Simulation summary

tin dioxide (0001) (#154), film 6.3 angstroms in thickness; DFT (PBE); electron affinity 6.3 eV; vs observed: SnO2 (P42/mnm): electron affinity = 4.8 eV
SrAl4 (1 0 0) (#139), film 4.4 angstroms in thickness; DFT (PBEsol); electron work function 3.8 eV; vs observed: SrAl4 (body-centred tetragonal, I4/mmm): work function = 3.05 eV (film, (001) face, UPS secondary electron cutoff)